Computed values

crystal	space group	system	functional	remark	result	lab value
ZrCo6Ge6	P6/mmm, hexagonal	-	PW91	-	electronic density of states near the Fermi level (within about 0.4 eV) 0.759 states/eV per atom	-
ZnPbO2	P4mm, tetragonal	-	DFT (LDA)	doubtful: it relaxed to a cell whose proportions differ from the given one's by over 8%	computed minimum direct band gap 1.479 eV	-
NbW	Pm-3m, cubic	-	DFT-PBEsol	-	electronic density of states near the Fermi level (within about 0.2 eV) 0.581 states/eV per atom; average v_F 8.256 10⁵ m/s; ΔE relative to Cmmm 7.36 meV/atom	-
Pt2Mg3	P6_3/mmc, hexagonal	-	PET-OMAD-S (machine-learned potential)	-	VRH shear modulus G 21.26 GPa; E_Hill 58.43 GPa; C11 92.82 GPa; C12 65.08 GPa; C13 62.63 GPa; C33 142.8 GPa	-
Hf5SiN8	I-4, tetragonal	-	DFT-PBE	-	cell volume per atom 13.1 Å3/atom	-
Cs4PF	Pmn2_1, orthorhombic	biaxially strained by +1.5% in the (001) plane	DFT-PBEsol	-	unit cell dimension a 5.762 angstrom; unit-cell edge length b 8.805 angstrom; lattice parameter c 10.60 angstrom; ρ 3.591 g/cm3; nearest-neighbor distance averaged over all atoms 3.044 angstrom; shortest bond length from P to its first coordination sphere 3.452 angstrom	-
niobium ditelluride	-	2D slab	DFT-r2SCAN	-	work function φ 5.17 eV	-
Ga2AlAs3	Imm2	+1.5% biaxial strain in the (001) plane	PET-OMAD-S (machine-learned potential)	-	elastic strain energy 3.048 meV/atom; mean in-plane stress (negative in compression) 1.405 GPa	-
BiAlO3	R3m, rhombohedral	biaxially strained by +3% in the (0001) plane	PBE+D3(BJ)	-	conduction-band effective mass 0.33 m_e	-
WMo7N8	P-6m2	-	DFT-r2SCAN	-	electronic density of states near the Fermi level (within about 0.4 eV) 0.371 states/eV per atom	-
ordered In0.75Ga0.25P0.5As0.5	Cm, monoclinic	-	DFT-r2SCAN	-	shortest bond length from In to its first coordination sphere 2.549 angstrom; distance from In to its farthest first-shell neighbor 2.644 angstrom	-
WMoO5	I4mm, tetragonal	-	DFT-PBEsol	-	electronic density of states near the Fermi level (within about 0.2 eV) 0.398 states/eV per atom	-
RbPbI2Br	Pmmm, orthorhombic	structure relaxed from Pmmm at 1.5 GPa	HSE06@PBE	-	computed minimum direct band gap 2.733 eV	-
Ca4P2O	I4/mmm	+0.75% biaxial strain in the (110) plane	DFT (LDA)	-	(110) out-of-plane strain -0.459 %	-
ordered Ta0.5Nb0.5P2	Cm, monoclinic	+2.4% strain applied along the [100] axis	PET-MAD-S 1.6 (machine-learned potential)	-	cell volume per atom 16.2 Å3/atom	-
tungsten disulphide	P6_3/mmc, hexagonal	biaxially strained by +2.4% in the (0001) plane	DFT (LDA)	-	cell volume per atom 17.8 Å3/atom	unstrained WS2 (P63/mmc): volume = 17.68 Å³/atom (diffraction)
Sn2ZrSiO6	Amm2, orthorhombic	-	r2SCAN+rVV10	-	conduction-band effective mass 0.34 m_e	-
ordered AlP0.75As0.25	Pm, monoclinic	-	DFT-r2SCAN	-	cell volume per atom 21.1 Å3/atom	-
Cr3Mn3Zn2C2	P-4m2, tetragonal	-	revPBE	doubtful: it includes the strain energy of another functional's geometry	ΔE vs. P4mm order -6.538 meV/atom	-
InGaPAs	P3m1	at 4 GPa	PW91	without LO-TO splitting	highest optical phonon frequency at Γ 332 cm⁻¹	-
PdNiGeSi	Pm, monoclinic	6 GPa	DFT-r2SCAN	-	cell volume per atom 13.6 Å3/atom	-
Ba2SrO3	P-3m1, trigonal	3 GPa	DFT-PBE	-	cell volume per atom 19.8 Å3/atom	-
silver(I) iodide	Fm-3m, cubic	-	DFT-PBE	-	cell volume per atom 29.2 Å3/atom	AgI (P6mm): volume = 34.45 Å³/atom (diffraction)
AuAg2Cu3	Fmm2, orthorhombic	-	DFT-PBE	-	cell volume per atom 16.2 Å3/atom	-
ordered Hf0.5Zr0.5Mo2	F-43m, cubic	-	PET-OMat-S (machine-learned potential)	-	cell volume per atom 18.2 Å3/atom	-
zirconium(IV) sulfide	P-3m1, trigonal	-	vdW-DF2	-	lowest zone-centre optic mode frequency (negative when imaginary) 115.5 cm⁻¹	-
ordered InSe0.25S0.75	P1, triclinic	biaxially strained by +0.75% in the (001) plane	r2SCAN+D4	-	conduction-band effective mass 0.31 m_e	-
trigonal Se	P3221	-	r2SCAN+D3(BJ)	-	cell volume per atom 27.0 Å3/atom	volume = 27.10 Å³/atom (diffraction)
RbCaBr2I	Pmma, orthorhombic	-	DFT-PBE	doubtful	hole effective mass (harmonic mean over directions) 1.080 m_e	-
Mn2Cu3ZnF12	Cmmm, orthorhombic	-	PBE+U	-	magnetic moment 0.72 Bohr magnetons per atom	-
AuAg2CuIn12	Pmm2	at 2 GPa	DFT-PBEsol	-	cell volume per atom 23.0 Å3/atom	-
w-BN	P63mc	+1% uniaxial strain along [1-100]	GW (G₀W₀@PBE)	-	computed minimum direct band gap 10.28 eV	BN (hexagonal (h-BN), P63/mmc): smallest direct gap = 6.4 eV (film, 300 K, photocurrent spectroscopy)